Simulation summary

Within EAM (force field), NiPtAu2Ag4 (Pc) (2 + 2 superlattice) is found to have a V/N of 16 Å³/atom.
CoSi (Pnma) was studied in DFT (PBEsol), where its V/N equals 11 Å³/atom.
ZrIr2Cu (P4/mmm, #123) was studied in r2SCAN meta-GGA, where its V/N equals 15 Å³/atom.
Within r2SCAN meta-GGA, ordered HfZrCSe0.5S0.5 (P-6m2, #187) ((3,3) superlattice) is found to have a V/N of 16 Å³/atom.
L12 TaCo3 (Pm-3m) was studied in DFT (PBEsol), where its V/N equals 12 Å³/atom. As measured, it has a volume of 12.36 Å³/atom (diffraction).
Within DFT (PBEsol), Mg2TiVIr2Zn2 (Pmn2_1, #31) ((2,2) superlattice) is found to have a V/N of 15 Å³/atom.
BaPt2Cu2Au (Cccm, #66) was studied in r2SCAN+rVV10, where its V/N equals 19 Å³/atom.
Within r2SCAN meta-GGA, Ta2VRu (P4/mmm) is found to have a V/N of 16 Å³/atom.
Within r2SCAN meta-GGA, TaWAs2 (P2_1/c, #14) ((2,2) superlattice) is found to have a V/N of 17 Å³/atom.
ζ-Ta4C3 (R-3m, #166) was studied in DFT (PBEsol), where its V/N equals 12 Å³/atom.
Within DFT (PBEsol), ordered TiSe0.5S0.5 (P-6m2, #187) ((1,1) superlattice) is found to have a V/N of 15 Å³/atom.
Within MACE-MPA-0+D3(BJ) (machine-learned potential), CsGdS2 (R-3m, #166) is found to have a V/N of 29 Å³/atom. In experiments on it, the volume is 29.41 Å³/atom (293 K, diffraction).